As measured, Li6Y(BO3)3 (P21/c) has a volume of 9.85 Å³/atom (diffraction). Within r²SCAN, Li6Y(BO3)3 (LYBO) [P2_1/c, #14] is found to have a volume per atom of 9.8 Å³/atom. ordered Mg0.75Zn0.25Te [P-43m, #215] was studied in r²SCAN with independent particles and G0W0's gap, at 589 nm, where its birefringence Δn at 589 nm for a photon energy below the direct gap equals 0.000 and its n at 589 nm (for ħω < direct Eg) equals 2.37.